Computed values

According to hybrid DFT (HSE06), cobalt on the chromium site (CoCr) in intermetallic HfNbCr4 (space group F-43m) (1-in-16 replacement) has an electronic density of states near the Fermi level (within about 0.4 eV) of 0.529 states/eV per atom.
At the hybrid DFT (HSE06) level, the (100) surface plane of Ag2GeS3 (space group Imm2) (5.7 Å thick film) shows a mean distance to the closest neighbouring atom of 2.277 Å, a slab thickness between the outermost nuclei of 4.514 Å and a smallest interatomic separation of 2.107 Å.
At the hybrid DFT (HSE06) level, the (100) surface plane of SrRh2SiAs (space group I4mm) (4.1 Å thick film) shows a work function of 3.94 eV.
At the DFT (r2SCAN) level, the (100) surface of Ni4ZnO5 (space group C2/m) (12.8 Å film) (remark: not the ground state) shows a total magnetic moment per atom of 0.67 μ_B/atom.
At the DFT (r2SCAN) level, gallium on the silicon site (GaSi) (next to 4 Ge, 1 Mo, 1 Si and 4 W) in WMoGeSi3 (space group P4mm) (1-in-12 replacement) shows an energy of substitution of 0.40 eV.
At the DFT-PBEsol level, calcium lead telluride (CaPb2Te3) (space group P-3m1) shows a formation enthalpy of -0.78 eV per atom.
At the r2SCAN+D3(BJ) level, Sc5CO5 (space group C2/m) shows an electronic density of states near the Fermi level (within about 0.4 eV) of 0.184 states/eV per atom.
According to r2SCAN+rVV10+SOC, intermetallic CoIn8 (space group P31m) has an electronic density of states near the Fermi level (within about 0.4 eV) of 0.460 states/eV per atom.
According to hybrid DFT (HSE06), the (10-10) surface plane of indium bismuth oxide (InBiO2) (space group P6_3/mmc) (5.8 Å thick film) (remark: doubtful: it includes the strain energy of another functional's geometry) has a surface energy per unit area of 0.58 J/m².
In experiments on bulk HgBr2 (Cmc21), the band gap is 3.3 eV. At the HSE06+D3 level, a 2D sheet of mercury bromide (HgBr2) (space group P-3m1) (2L) shows a theoretical electronic band gap of 2.96 eV.
According to optPBE-vdW, a neutral aluminum-on-antimony antisite (AlSb) (site 3 of 5) in Ga5AlPSb5 (space group P1) (24-atom cell, μi = μi(pure element)) (remark: doubtful: it includes the strain energy of another functional's geometry) has a defect formation energy of 1.20 eV.
At the DFT-PBEsol level, a neutral carbon interstitial defect (C_i) in intermetallic BaPt2InSn (space group P-1) (30-atom cell, μi = μi(pure element)) shows a defect formation energy of 2.22 eV.
According to hybrid DFT (HSE06), rubidium silver telluride (RbAg3Te2) (space group P-1) has a theoretical largest spacing between adjacent energy levels near the Fermi level of 1.029 eV and a theoretical E_gap (HOMO-LUMO) of 1.029 eV.
At the DFT-PBEsol level, a (10-11) film of Co2PdNi2 (about 9 Å thick (on the ordered crystal's own axes)) shows an electronic density of states near the Fermi level (within about 0.2 eV) of 1.329 states/eV per atom, a spin polarization P close to the Fermi level of -70.07 % and a largest local spin magnetic moment μ_spin of 1.906 μB.
At the DFT-PBEsol level, the (010) surface plane of intermetallic Y6Rh5Cu (space group Cmmm) (7.2 Å thick film) shows a work function of 3.62 eV.
According to hybrid DFT (HSE06), Cs3ScF6 (space group Fm-3m) has a V/N of 22.8 Å^3/atom.
At the DFT-PBEsol level, a neutral calcium-on-hafnium antisite (CaHf) in intermetallic CaHfCu4Al2 (space group P-6m2) (32-atom cell, μi = μi(pure element)) shows a defect formation energy of 0.99 eV.
At the optB88-vdW level, a neutral vacant strontium site (VSr) in intermetallic Sr2AuCu3Sn4 (space group P-4m2) (supercell of 30 atoms) shows an electronic density of states near the Fermi level (within about 0.4 eV) of 0.439 states/eV per atom.
According to MACE-MPA-0 (machine-learned potential), a neutral vacant selenium site (VSe) (next to 3 Ca, 1 Mn and 2 Sn) in calcium manganese tin selenide (Ca2MnSnSe4) (space group P2/m) (32-atom cell, μi = μi(pure element)) has a defect formation energy of 2.61 eV.
At the DFT (r2SCAN) level, strontium gold phosphide (Sr8AuP5) (space group I-4) shows a cell length a of 9.347 Å and a length of lattice vector c of 9.247 Å.
According to hybrid DFT (HSE06), iridium on the rhodium site (Ir_Rh) in intermetallic V6RhPt (space group Pm-3) (1-in-4 replacement) has an energy of substitution of -0.78 eV.
According to hybrid DFT (HSE06), the (11-20) surface plane of strontium copper phosphide (SrCuP) (space group P-6m2) (6.1 Å thick film) has a VBM depth below vacuum of 3.78 eV.
According to hybrid DFT (HSE06), the neutral oxygen self-interstitial (O_i) in strontium tantalum oxide (Sr3Ta4O12) (space group Im-3) (supercell of 38 atoms) has an electronic density of states near the Fermi level (within about 0.4 eV) of 0.110 states/eV per atom.
According to TASK, Pt2Au13 (space group P-1) has an electronic density of states near the Fermi level (within about 0.4 eV) of 0.272 states/eV per atom.